Crystal  Symmetry  System  Method  Remark  Result  observed
dolomite-type B$_2$CaO$_6$Sn  -  -  r2SCANh  -  calculated least direct gap 6.14 eV; density 4.20 g/cm³; energy above competing phases -16 meV/atom  density 4.2 g/cm³ (nordenskiöldine, dolomite type, natural mineral)
LaMg3Ir  P21/m  (001) surface  r²SCAN  -  work function 3.59 eV  -
cubic double perovskite barium zinc tungstate  -  -  r2SCAN+U  -  volume 13.4 Å³ per atom  volume 13.37 Å³/atom (diffraction)
AlSb (aluminum antimonide)  -  -  r²SCAN  -  bulk modulus 56 GPa  bulk modulus 56 GPa
V-W compound V$_7$W  R$\bar{3}$m  -  r²SCAN  -  width of the hyperbolic range of photon energy 0.00 eV; chroma C* 2; lightness L* 78; redness a* -1; yellowness b* 1; least plasma energy over polarisations 4.08 eV  -
CsSbSe$_2$  P2$_1$/c  -  r2SCAN with independent particles and HSE06's gap, where absorption reaches 1 per μm  by direct transitions alone, 0.28 eV above the indirect gap  photon energy at which absorption reaches 1 per μm 2.20 eV  -
titanium cobalt nitride Ti$_3$CoN  Cmcm  -  r²SCAN  -  width of the hyperbolic range of photon energy 0.00 eV; chroma C* 2; lightness L* 76.4; redness a* 2; yellowness b* 0.0; least plasma energy over polarisations 1.88 eV  -
Sr-Au-Cd compound SrAu$_5$Cd  I$\bar{4}$m2  spin-paired calculation  r²SCAN  -  shear modulus 21.1 GPa; Young's modulus 59.1 GPa  -
theta-dinickel silicide(11$\bar{2}$4) surface  P6$_3$/mmc  spin-paired calculation  r²SCAN  -  work function 4.93 eV  Ni2Si (Pnma): work function 4.94 eV
La-Sn compound La$_5$Sn$_4$  Cmce  -  r²SCAN  -  density 6.37 g/cm³; energy above competing phases 0 meV/atom; cohesive energy 4.56 eV/atom; states at Fermi level 0.37 per eV per atom  -
Mn-Fe compound Mn$_3$Fe$_{13}$  Amm2  -  r²SCAN  -  formation energy 0.08 eV per atom  -
Ba3In2Te2S4  Imm2  -  r²SCAN  -  shear modulus 14 GPa; Young's modulus 38 GPa  -